Simulation summary

| Crystal | Space group | System | Method | Remark | Volume [Å³ per atom] | expt. |
|---|---|---|---|---|---|---|
| PtRh2Sc3 | P4/mmm | -2% biaxial strain in the (001) plane | LDA | doubtful: the k-mesh, or the interpolation on it, may be too coarse | 16 | - |
| Ba2O3Zn | Immm | - | r²SCAN | - | 18 | Ba2O3Zn (C2/c): volume 17.36 Å³/atom (diffraction) |
| O7Sb2Zn2 | C2/m | -1.2% uniaxial strain along [001] | r²SCAN | - | 14 | - |
| FLuO | R-3m | - | MACE-MPA-0 (machine-learned potential) | - | 12 | - |
| Nb11W | Immm | +0.75% uniaxial strain along [010] | PBEsol | - | 17 | - |
| HgSe3SnZn | P3m1 | - | PET-OMat-S (machine-learned potential) | - | 24 | - |
| IrCu2Ni | I4/mmm | -1.6% biaxial strain in the (100) plane | PBEsol | - | 12 | - |
| As2Cu2Lu | P-3m1 | - | PBEsol | - | 17 | - |
| wurtzite TeZn | P63mc | -1.6% biaxial strain in the (10-10) plane | PBEsol | - | 27 | unstrained TeZn (P63mc): volume 27.59 Å³/atom (diffraction) |
| TiNiAl2 | P4/mmm | - | LDA | - | 13 | - |
| CsF7Y2 | Cmmm | - | PBEsol | - | 17 | - |
| C2H6Cl5SeTa | Cmc21 | -2% biaxial strain in the (001) plane | r²SCAN+D3(BJ) | - | 17 | - |
| Hf3N4 | Pnma | - | PBEsol | - | 12 | Hf3N4 (I-43d): volume 10.75 Å³/atom (diffraction) |
| CeFS | P4/nmm | - | PET-OMat-S (machine-learned potential) | - | 18 | volume 18.58 Å³/atom (diffraction) |
| rock-salt SeY | Fm-3m | at 3 GPa | SevenNet-0 (machine-learned potential) | - | 23 | SeY (Fm-3m) at ambient pressure: volume 23.19 Å³/atom (diffraction) |
| Ga4AlN2As3 | R3m | at 5 GPa | r²SCAN | - | 17 | - |
| Cu6O8Sn | Fm-3m | at 3 GPa | MACE-MPA-0 (machine-learned potential) | - | 13 | - |
| Mg4NiPtS8 | C2/m | - | PBEsol | - | 19 | - |
| Ni12Si7Zr2 | P-3 | - | PBEsol | - | 12 | - |
| Ag5Ti2 | R-3m | at 3 GPa | r²SCAN | - | 17 | - |
| Au7Ni2 | P-31m | - | r²SCAN | - | 16 | - |
| Pd3InSn2 | P-6m2 | at 3 GPa | r²SCAN | - | 20 | - |
| Al2BiIn8P8Sb | Pm | - | PET-MAD-S 1.6 (machine-learned potential) | - | 27 | - |
| Mg3O6Sn2Zn | P4mm | at 6 GPa | rev-vdW-DF2 | - | 14 | - |
| AuCuSn | I4/mmm | +2.4% uniaxial strain along [100] | r²SCAN | - | 18 | - |
| B2 RuTi | Pm-3m | -0.75% uniaxial strain along [111] | PBEsol | - | 14 | unstrained RuTi (Pm-3m): volume 14.42 Å³/atom (diffraction) |
| La3Se7Ta | Cmcm | - | SevenNet-l3i5 (machine-learned potential) | - | 28 | - |
| NaS4Sn2Y | P2/m | - | PET-MAD-S 1.6 (machine-learned potential) | - | 24 | - |
| γ-MnS | P63mc | at 2 GPa | BLYP | not the ground state | 23 | MnS (F-43m) at ambient pressure: volume 21.95 Å³/atom (diffraction) |
| BaHg2Sb2Sr | P-3m1 | at 2 GPa | PBEsol | - | 29 | - |
| BeCd5Te6 | P3m1 | - | PET-MAD-S 1.6 (machine-learned potential) | - | 33 | - |
| AlGa5N2P4 | P3m1 | - | PET-MAD-S 1.6 (machine-learned potential) | - | 17 | - |